Computed values

Compound & Symmetry & System & expt. & Theory & Remark & Result \\
\hline
tetragonal KNbO₃ & P4mm & under uniaxial strain of +2% in the [001] direction & unstrained KNbO3 (orthorhombic perovskite, Amm2): highest zone-centre phonon 601 cm⁻¹ (ceramic, Raman) & DFT (LDA) & without LO-TO splitting & highest zone-center phonon frequency 594 cm-1 \\
monoclinic RbVCl₆ & C2/m & - & - & TPSSh & doubtful: it relaxed to a cell whose proportions differ from the given one's by over 8% & calculated smallest direct gap 1.752 eV \\